Computed values

intermetallic La$_{2}$Ag$_{17}$ (space group R$\bar{3}$m)
functional: r2SCAN meta-GGA
energy of formation: -0.10 eV/atom

potassium lanthanum niobium oxide (KLaNb$_{2}$O$_{6}$) (space group P4/mmm)
functional: r2SCAN+rVV10
remark: doubtful: it includes the strain energy of another functional's geometry
energy of formation: -3.10 eV/atom

lead germanide (Pb$_{3}$Ge$_{5}$) (space group Cm)
functional: r2SCAN meta-GGA
remark: doubtful: it includes the strain energy of another functional's geometry
energy of formation: 0.24 eV/atom

SrTaO$_{2}$Se (space group P4/mmm)
functional: PW91
remark: doubtful: it includes the strain energy of another functional's geometry
energy of formation: -2.12 eV/atom

fluorite-type platinum dialuminide (space group Fm$\bar{3}$m)
functional: DFT-LDA
energy of formation: -0.91 eV/atom
experiment: formation enthalpy = -252 kJ/mol (quoted from the de Boer and Pretorius compilations)

Y2PdCdSn4 (space group P4/mmm)
functional: DFT (PBEsol)
energy of formation: -0.60 eV/atom

sodium lithium fluoride (Na$_{3}$Li$_{2}$F$_{5}$) (space group R$\bar{3}$m)
functional: DFT (PBE)
remark: doubtful: it includes the strain energy of another functional's geometry
energy of formation: -2.89 eV/atom

LiSrLaNb$_{3}$O$_{9}$ (space group P3m1)
functional: SevenNet-0 (machine-learned potential)
energy of formation: -2.68 eV/atom

scandium gallium oxide (ScGaO$_{3}$) (space group R3c)
functional: DFT (PBE)
energy of formation: -2.61 eV/atom

Fe$_{2}$SSe (space group P4mm)
functional: rev-vdW-DF2
energy of formation: -0.46 eV/atom

MoRe3 (space group P63/mmc)
functional: MACE-MPA-0 (machine-learned potential)
energy of formation: 0.11 eV/atom

tantalum tungsten molybdenum phosphide (TaWMoP$_{3}$) (space group P$\bar{6}$m2), 14% unlike-species pairs, P$\bar{6}$m2 ordering
functional: DFT (PBE)
remark: doubtful: it includes the strain energy of another functional's geometry
energy of formation: -0.66 eV/atom

strontium calcium zirconium oxide (SrCaZr$_{2}$O$_{6}$) (space group Imm2)
functional: DFT (PBEsol)
remark: doubtful: it includes the strain energy of another functional's geometry
energy of formation: -3.36 eV/atom

In$_{2}$SbP (space group P$\bar{4}$m2)
functional: WC
energy of formation: -0.09 eV/atom

HfZrSi$_{2}$S$_{8}$ (space group I$\bar{4}$m2)
functional: r2SCAN meta-GGA
remark: doubtful: it includes the strain energy of another functional's geometry
energy of formation: -1.18 eV/atom

Ta3IrSi4 (space group Pm)
functional: DFT (PBEsol)
energy of formation: -0.40 eV/atom

yttrium scandium aluminum nitride (YSc$_{2}$AlN$_{4}$) (space group R$\bar{3}$m)
functional: DFT (PBEsol)
energy of formation: -1.74 eV/atom

GeSb$_{2}$Se$_{2}$Te$_{2}$ (space group R3m)
functional: MS2
remark: doubtful: it includes the strain energy of another functional's geometry
energy of formation: -0.12 eV/atom

Ba4SrO5 (space group I4/mmm)
functional: SevenNet-0 (machine-learned potential)
energy of formation: -2.58 eV/atom

intermetallic RuNiAgAl$_{2}$ (space group I4mm)
functional: DFT (PBE)
energy of formation: -0.23 eV/atom

lithium zinc carbide (LiZnC$_{12}$) (space group P6/mmm)
functional: DFT-LDA
remark: doubtful: it includes the strain energy of another functional's geometry
energy of formation: 0.11 eV/atom

titanium orthosilicate (space group P$\bar{3}$m1)
functional: MACE-MPA-0 (machine-learned potential)
energy of formation: -2.99 eV/atom

Ga$_{2}$TeS (space group R$\bar{3}$m)
functional: DFT-LDA
energy of formation: -0.36 eV/atom

PZO (space group Amm2)
functional: SevenNet-l3i5 (machine-learned potential)
energy of formation: -2.43 eV/atom

intermetallic CoPt$_{2}$Cu (space group P$\bar{6}$m2)
functional: DFT (PBE)
energy of formation: -0.08 eV/atom

aluminum tantalate (space group I$\bar{4}$m2)
functional: WC
remark: doubtful: it includes the strain energy of another functional's geometry
energy of formation: -2.91 eV/atom

Hg$_{3}$S$_{2}$Se (space group I$\bar{4}$m2)
functional: PET-MAD-S 1.6 (machine-learned potential)
energy of formation: -0.23 eV/atom

iron palladium boride (FePdB) (space group Ima2)
functional: DFT-LDA
remark: doubtful: it includes the strain energy of another functional's geometry
energy of formation: -0.12 eV/atom

BaAu5 (space group P6/mmm)
functional: PET-OMAD-S (machine-learned potential)
energy of formation: -0.42 eV/atom

MgZnSe2 (space group P3m1), P3m1 order with 38% unlike pairs
functional: PBE+D3
remark: doubtful: it includes the strain energy of another functional's geometry
energy of formation: -0.93 eV/atom

PtNiGeSi (space group Pmc2$_{1}$)
functional: SevenNet-0 (machine-learned potential)
energy of formation: -0.48 eV/atom

Mg$_{4}$SiGe$_{3}$N$_{8}$ (space group P1)
functional: DFT (PBEsol)
remark: doubtful: it includes the strain energy of another functional's geometry
energy of formation: -0.86 eV/atom